Simulation summary

## In3O in #182
WC results
calculated band gap: 0.00 eV

## AgInSn5 in #123
r²SCAN+SOC results
calculated band gap: 0.00 eV

## Zn2OSe in #129
DFT-HSE06 results
calculated band gap: 1.21 eV

## C2H12B2N2 in P21/c
GW (G0W0@r²SCAN) results
calculated band gap: 9.21 eV

## C6H8FNS2 in P41
r²SCAN+D3(BJ) results
calculated band gap: 3.80 eV

## Li2HgGeS3Se in #9
DFT-HSE06 results
calculated band gap: 2.45 eV

## Fe7Al in I4/mmm, +3.6% biaxial strain in the (001) plane
DFT-PBEsol results
calculated band gap: 0.00 eV

## delafossite ScCuO2 in #166
DFT-r2SCAN results
calculated band gap: 2.51 eV
experiment: optical gap = 3.88 eV (3-layer polytype, powder, UV-vis absorption spectra)